Simulation summary

compound & space group & system & method & remark & result & observed \\
\hline
kyawthuite (BiSbO$_{4}$) & - & - & r2SCAN+rVV10 & the highest of several in any direction & Γ-point LO phonon wavenumber 755 1/cm & - \\
ZnSb$_{2}$O$_{6}$ & P4$_{2}$/mnm & - & r2SCAN0 & - & calculated band gap 4.3 eV & band gap = 3.38 eV (tri-rutile, single crystal, optical absorption) \\
CrSc$_{3}$O$_{6}$ & R$\bar{3}$ & - & PBEsol & - & atomic volume 11 Å³/atom & - \\
alpha-AlTi$_{3}$C$_{2}$ & - & - & LAK & - & unit-cell parameter a 3.084 Å; cell parameter along the c axis 18.735 Å & a = 3.07, c = 18.58 Å (polycrystal) \\
ZnGdCsTe$_{3}$ & Cmcm & - & HSE06 & - & atomic volume 38 Å³/atom & volume = 35.98 Å³/atom (153 K, diffraction) \\
zero-dimensional perovskite Cs4PbBr6 & R-3c & on the r2SCAN+rVV10 structure & mBJ & - & calculated direct gap E$_{g}$^dir 4.90 eV & optical gap = 3.9 eV (Pb2+ A-band transition energy) \\
tetragonal NaBH$_{4}$ & P4$_{2}$/nmc & - & HSE06 & - & incompressibility 20 GPa & bulk modulus = 22.2 GPa (tetragonal) \\
NaB3O5 & P21/c & - & HSE06 & - & formation energy per atom -2.5 eV/atom & formation enthalpy = -2299.1 kJ/mol (monoclinic, 298 K) \\
B3 AlP & - & - & vdW-DF2 & - & longitudinal sound velocity 7.98 km/s; transverse elastic wave velocity 4.74 km/s; θ$_{Debye}$ 557 K & Debye temperature = 687 K (300 K) \\
diopside (MgCaSi$_{2}$O$_{6}$) & - & - & PBE & - & calculated direct gap E$_{g}$^dir 4.98 eV & - \\
ZnEu$_{2}$Ge$_{2}$OS$_{6}$ & P$\bar{4}$2$_{1}$m & - & rev-vdW-DF2 & - & Eu spin moment 6.69 μB & - \\
AlV$_{2}$C MAX phase & P6$_{3}$/mmc & - & MS2 & - & rigidity modulus μ of the isotropic aggregate 137 GPa; Young's modulus of a randomly oriented polycrystal 330 GPa; effective isotropic Poisson ratio 0.203; elastic stiffness c11 348 GPa; elastic stiffness c12 82.7 GPa; elastic stiffness c13 117 GPa & shear modulus = 116 GPa, Young's modulus = 235 GPa, Poisson's ratio = 0.2 (211 MAX phase) \\